First-principles data

Crystal & Space group & Case & Functional & Calculated band gap [eV] & experiment \\
\hline
WMoS2Se2 & Cm & +3.6% shear strain between [010] and [001] & GW (G0W0 from PBE) & 1.11 & WMoS2Se2 (alloy, P63/mmc): optical gap = 1.74 eV (nanostructure, UV-Vis absorbance) \\
Li2CdPb & F-43m & - & PBE+D3(BJ) & 0.00 & - \\
Fe5CoNi4 & C2/m & +6.75% shear strain between [010] and [001] & PBEsol & 0.00 & - \\
ZrNbRu$_2$Si$_2$ & Pm, no. 6 & pressurized to 6 GPa & revTPSS & 0.00 & - \\
1T-WS$_2$ & P$\bar{3}$m1, no. 164 & - & PBE & 0.00 & WS2 (phase not stated): band gap = 1.4 eV (indirect, multilayer) \\
hexagonal WSi$_2$ & - & (0001) in-plane biaxial strain of +1.6% & PBE & 0.00 & WSi2 (hexagonal, P6222): band gap = 0.4 eV (film, from temperature dependence of resistivity, resistivity versus temperature) \\
Co3PdMn2 & P3m1 & - & r2SCAN & 0.00 & - \\
MgSiO$_3$ & R3c, no. 161 & - & GW (G0W0 from PBEsol) & 7.74 & MgSiO3 (enstatite, Pbca): band gap = 8.8 eV (300 K, normal-incidence specular reflectance) \\
SrRuPt & Imma, no. 74 & same cell size and shape as SrFePt & PBE & 0.00 & - \\
ordered Sn$_{0.25}$Si$_{0.25}$Ge$_{0.5}$ & P$\bar{4}$m2, no. 115 & - & r2SCAN & 0.24 & - \\
ScYAl2O6 & P-3m1 & at 10 GPa & HSE06 & 5.84 & - \\
HfO$_2$ & Pca2$_1$, no. 29 & - & PBEsol0 & 6.72 & HfO2 (phase not stated): band gap = 5.8 eV (approximate) \\
BaSrF4 & Pmn21 & +1.2% shear strain between [010] and [100] & PBEsol & 6.59 & - \\
Cu3AsS4 & Pmn21 & -1.6% biaxial strain in the (001) plane & PBE & 0.00 & unstrained Cu3AsS4 (Pmn21): band gap = 1.24 eV \\
BaP2 & P6/mmm & - & LAK & 0.00 & - \\
Ba2FeTaO6 & P4/mmm & at 6 GPa & PBEsol & 0.00 & - \\
half-Heusler TiNiSi & - & uniaxially strained by +1.6% along [111], zero transverse strain & GW (G0W0 from PBE) & 1.05 & - \\
Ge$_7$Si$_5$ & R3, no. 146 & - & HSE06@PBE & 0.82 & - \\
In$_6$P$_5$N & P31m, no. 157 & same cell size and shape as In$_6$As$_5$N & HSE06 & 0.33 & - \\
Sr$_2$SnTiO$_6$ & P4/mmm, no. 123 & - & HSE06 & 3.40 & - \\
zinc-blende ZnSe & F-43m & +2% biaxial strain in the (001) plane & GW (G0W0 from PBE) & 2.17 & ZnSe (F-43m): band gap = 2.7 eV (p-type) \\
MoVSn$_2$Se$_8$ & Pm, no. 6 & (001) in-plane biaxial strain of +1.6% & LDA & 0.00 & - \\
anatase (TiO$_2$) & - & initially C2/c & r2SCAN & 2.53 & band gap = 3.2 eV (anatase) \\
HfAg5Sn2 & Pmm2 & - & vdW-DF-C09 & 0.00 & - \\